{"formula": "YPS", "sg": "Pnma, #62", "xc": "r²SCAN", "volume [Å³ per atom]": 20.0}
{"formula": "SnSi3", "sg": "P-4m2, #115", "xc": "r2SCAN+rVV10", "volume [Å³ per atom]": 23.3}
{"formula": "cubic Mg2Si", "lab value": "volume = 21.22 Å³/atom (diffraction)", "xc": "r²SCAN", "volume [Å³ per atom]": 21.2}
{"formula": "Hg4TeSe2S", "sg": "I-42m, #121", "xc": "r²SCAN", "volume [Å³ per atom]": 30.2}
{"formula": "Sb2AsTe", "sg": "P-3m1, #164", "xc": "r2SCAN+rVV10", "volume [Å³ per atom]": 29.0}
{"formula": "CuCdGaS3", "sg": "C222_1, #20", "xc": "HSE", "volume [Å³ per atom]": 21.0}
{"formula": "L21 ScNi2Al", "xc": "revTPSS", "volume [Å³ per atom]": 13.4}
{"formula": "Pt7Cu5", "sg": "Pmm2", "xc": "r2SCAN+rVV10", "volume [Å³ per atom]": 13.7}
{"formula": "Pb2Bi2Te4Se", "sg": "P-3m1, #164", "xc": "HSE06+D3", "volume [Å³ per atom]": 31.4}
{"formula": "Ag2InGaS4", "sg": "I-4, #82", "xc": "r²SCAN", "volume [Å³ per atom]": 23.1}
{"formula": "braunite (Mn7SiO12)", "lab value": "volume = 10.38 Å³/atom (diffraction)", "xc": "r2SCAN+U", "volume [Å³ per atom]": 10.5}
{"formula": "LaCrSe3", "sg": "Pnma", "xc": "r²SCAN", "volume [Å³ per atom]": 22.8}
{"formula": "LaPd2O4", "sg": "I41/a", "xc": "r²SCAN", "volume [Å³ per atom]": 13.0}
{"formula": "Li5MoO5", "sg": "C2/m", "xc": "r²SCAN", "volume [Å³ per atom]": 9.3}
{"formula": "MgV5O12", "sg": "P1, #1", "xc": "r2SCAN+U", "volume [Å³ per atom]": 13.4}
{"formula": "La3Pd4Zn4", "sg": "Immm", "xc": "r²SCAN", "volume [Å³ per atom]": 20.5}